DFT results

Task: estimate the Stillinger-Weber (force field) result for wurtzite GaN [P63mc] (-3% uniaxial strain along [0001]).
Answer: strain energy per atom 9.912 meV/atom and σ (uniaxial, tension positive) -9.091 GPa

Task: estimate the PBEsol result for cubic boron monophosphide ([110]–[001] shear strain: +1.12%) (remark: doubtful).
Answer: electron effective mass 0.31 m_0
In the lab, unstrained BP (zincblende, F-43m) shows an electron mass of 0.67 m_e (300 K).

Q: What does PBE give for Ta3Au [Fm-3m]?
A: The D(E) averaged from about 0.4 eV below to about 0.4 eV above E_F is 0.881 states/eV per atom, the G_H is 55.27 GPa, the E_VRH is 151.7 GPa, the highest zone-center phonon frequency of the computed cell is 169.3 1/cm and the ν_VRH is 0.372.

Q: What does r²SCAN give for hcp zinc metal (pressurized to 20 GPa)?
A: The D(E) averaged from about 0.2 eV below to about 0.2 eV above E_F is 0.165 states/eV per atom, the ⟨v_F⟩ is 11.96 10⁵ m/s, the ħω_p (directional average) is 7.954 eV, the ħω_p,ab is 7.181 eV, the intraband plasma frequency ω_p (E ∥ c) is 9.309 eV and the orientation-averaged ρλ product is 11.29 10⁻¹⁶ Ω m².
Experiment gives Zn (P63/mmc) at ambient pressure a plasma energy of 10 eV and a plasma energy of 10.01 eV.

Q: What does PBEsol give for TiTaN2 [P-6m2] (remark: without LO-TO splitting)?
A: The highest phonon wavenumber at q = 0 (without LO–TO splitting) is 695 1/cm.

Q: What does PBEsol give for delafossite copper(I) aluminate [R-3m] (-1% isotropic strain within the (0001) plane)?
A: The volume is 9.8 A^3/atom.
Measurements on unstrained CuAlO2 (R-3m) find a volume of 10.04 Å³/atom (diffraction).

Q: What does r²SCAN give for CaCu5 [P6/mmm]?
A: The calculated energy band gap is 0.00 eV.

Q: What does PBEsol give for NiZn3 [P4/mmm]?
A: The density is 8.327 g/cm^3, the average nearest-neighbor distance is 2.512 Å, the unit-cell edge length a is 2.803 Å, the lattice constant c is 6.468 Å and the ⟨d⟩ from the Zn site to its 12 NNs is 2.663 Å.

Task: estimate the PBE result for BPSe4 [I-4].
Answer: calculated energy band gap 0.97 eV

Task: estimate the PBEsol result for LiCu [P4/mmm].
Answer: bulk modulus B_0 61 GPa

Q: What does Stillinger-Weber (force field) give for zincblende zinc(II) selenide (-2.4% isotropic strain within the (001) plane)?
A: The strain energy per atom is 7.649 meV/atom and the mean in-plane normal stress in the tension-positive convention is -2.336 GPa.

Task: estimate the PBE0@PBE result for ordered Ga0.5Al0.5N [P4/mmm] (ε = +1.5% along [110], all other strain components zero).
Answer: calculated energy band gap 2.96 eV

Task: estimate the PBEsol on HSE06 bands + SOC result for YScGaN3 [P3m1] (-0.75% biaxial strain in the (0001) plane).
Answer: direction-averaged μ_e at 300 K 329.0 cm²/Vs, directionally averaged electron mobility in the plane of the applied strain at T = 300 K 330.1 cm²/Vs, μ_n (300 K, normal to strain plane) 326.7 cm²/Vs, μ_p at 300 K (isotropic average) 162.6 cm²/Vs, average hole mobility in the strained plane at 300 K 72.60 cm²/Vs and hole mobility perpendicular to the strained plane at 300 K 342.7 cm²/Vs

Q: What does PBE+D3(BJ) give for zincblende indium(III) phosphide [F-43m]?
A: The volume is 25.7 A^3/atom.
Measurements on it find a volume of 25.27 Å³/atom (diffraction).

Task: estimate the PBEsol result for yttrium nickel borocarbide [I4/mmm].
Answer: formation energy from the elements -0.56 eV/atom

Q: What does HSE06 give for zinc-blende AlAs [F-43m] (-2.25% biaxial strain in the (001) plane, other dimensions held)?
A: The calculated energy band gap is 2.06 eV.
When unstrained AlAs (F-43m) is measured, the band gap is 2.17 eV (300 K).